| crystal | space group | functional | remark | calculated VBM–CBM gap [eV] | observed |
|---|---|---|---|---|---|
| CuCd2AlTe4 | I-42m | HSE06 | - | 1.83 | - |
| Sr$_5$Sb$_2$O$_2$ | Ima2 | G0W0 with spin-orbit coupling | - | 2.37 | - |
| indium(II) sulfide | Pnnm | HSE06 | - | 2.20 | band gap 2.07 eV (β, orthorhombic, indirect) |
| Ti$_4$RuHg | P4/mmm | r2SCAN | - | 0.00 | - |
| Gd$_2$WO$_6$ | P2$_1$2$_1$2$_1$ | r2SCAN+U | - | 3.92 | - |
| delafossite copper aluminum dioxide | R-3m | DD-RSH-CAM with spin-orbit coupling | - | 4.33 | - |
| CsDySiS$_4$ | P2$_1$2$_1$2$_1$ | HSE06 | 4f levels left out | 3.96 | - |
| monoclinic cerium orthotantalate | P2$_1$/c | r2SCAN | - | 0.53 | - |
| Ta$_4$WSi$_3$ | I4/mcm | r2SCAN | - | 0.00 | - |
| cubic ruthenium ditelluride | - | HSE06 | - | 0.70 | band gap 0.39 eV (single crystal, optical absorption) |
| Y$_4$Bi$_8$Ta$_3$PO$_{28}$ | P2/m | r2SCANh | - | 3.00 | - |
| copper magnesium tin sulfide | I-42m | r2SCANh | - | 1.37 | band gap 1.6 eV |
| LiPdSn$_2$ | Fm-3m | r2SCAN+rVV10 | - | 0.00 | - |
| ScSbTe$_3$ | R3m | HSE06+D3 | - | 0.43 | - |
| DyCu4Al8 | I4/mmm, No. 139 | revTPSS | 4f levels left out | 0.00 | - |
| beta-zinc pyrovanadate | - | HSE06 | - | 3.56 | - |
| Mg$_3$Al$_2$N$_4$ | C2/c | r2SCANh | - | 4.21 | - |
| LiBa$_{15}$Sn$_8$Te$_{24}$ | P1 | HSEsol | - | 0.52 | - |
| Sr$_2$TmBiO$_6$ | P2$_1$/c | r2SCAN | 4f levels left out | 2.77 | - |
| HgCd$_2$O$_3$ | R-3m | r2SCAN | - | 0.41 | - |
| Ba$_2$GeSb$_4$S$_{10}$ | P4$_2$/mbc | HSE06 | - | 1.85 | - |
| Y$_4$As$_3$ | I-43d | revTPSS | - | 0.00 | - |
| barium zirconium borate | R-3 | HSE06 | - | 6.16 | - |
| Mg$_{15}$HgTe$_8$S$_8$ | C2 | HSEsol | - | 2.90 | - |